{"formula": "Fe2GeS4", "sg": "No. 121", "measured": "Fe2GeS4 (phase not stated): ordered moment 3.6 μB (for Fe, 4.2 K, Fe II site)", "xc": "DFT-r2SCAN", "largest atomic moment [μB]": 3.15, "magnetisation [T]": 0.00}
{"formula": "AgNiCl4", "sg": "No. 2", "xc": "r2SCAN+rVV10", "largest atomic moment [μB]": 1.60, "magnetisation [T]": 0.00, "lead of parallel spins over the best other order [meV per magnetic atom]": -7}
{"formula": "Sr3Ru2O7F2", "sg": "No. 13", "xc": "DFT-r2SCAN", "largest atomic moment [μB]": 1.30, "magnetisation [T]": 0.00, "lead of parallel spins over the best other order [meV per magnetic atom]": -69}
{"formula": "NiCoAl2O6", "sg": "R3", "xc": "r2SCAN+U", "largest atomic moment [μB]": 1.62, "magnetisation [T]": 0.00, "lead of parallel spins over the best other order [meV per magnetic atom]": -16}
{"formula": "Mn3Cl8", "sg": "No. 166", "xc": "r2SCAN+rVV10", "largest atomic moment [μB]": 3.94, "magnetisation [T]": 0.61, "size of the spin polarisation at Fermi level [%]": 100, "lead of parallel spins over the best other order [meV per magnetic atom]": 7}
{"formula": "Li2RuNbO6", "sg": "No. 146", "xc": "DFT-r2SCAN", "largest atomic moment [μB]": 1.44, "magnetisation [T]": 0.00, "lead of parallel spins over the best other order [meV per magnetic atom]": -48}
{"formula": "Gd7O3N5", "sg": "Cm", "xc": "DFT-PBE", "largest atomic moment [μB]": 6.83, "magnetisation [T]": 0.34, "lead of parallel spins over the best other order [meV per magnetic atom]": -4}
{"formula": "BaLuFe4O7", "sg": "No. 1", "xc": "r2SCAN+U", "remark": "the magnetic order is undecided", "largest atomic moment [μB]": 3.72, "magnetisation [T]": 0.07, "lead of parallel spins over the best other order [meV per magnetic atom]": -52}
{"formula": "V3O5", "sg": "No. 36", "measured": "V3O5 (P2/c): ordered moment 1.05 μB (for V, 1.5 K, neutron powder diffraction)", "xc": "r2SCAN+U", "largest atomic moment [μB]": 1.45, "magnetisation [T]": 0.65, "lead of parallel spins over the best other order [meV per magnetic atom]": 1.7}
{"formula": "TcO2", "sg": "No. 136", "xc": "DFT-r2SCAN", "largest atomic moment [μB]": 1.58, "magnetisation [T]": 0.00, "size of the spin polarisation at Fermi level [%]": 0.0, "lead of parallel spins over the best other order [meV per magnetic atom]": -222.1}
{"formula": "C11b Cr2Al", "measured": "ordered moment 1.06 μB (tetragonal MoSi2 type, for Cr, 298 K, powder neutron diffraction)", "xc": "DFT-PBE", "largest atomic moment [μB]": 1.19, "magnetisation [T]": 0.00, "size of the spin polarisation at Fermi level [%]": 0.0, "lead of parallel spins over the best other order [meV per magnetic atom]": -29}
{"formula": "MnMoF5", "sg": "No. 15", "xc": "r2SCAN+U", "largest atomic moment [μB]": 4.16, "magnetisation [T]": 0.00, "lead of parallel spins over the best other order [meV per magnetic atom]": -5}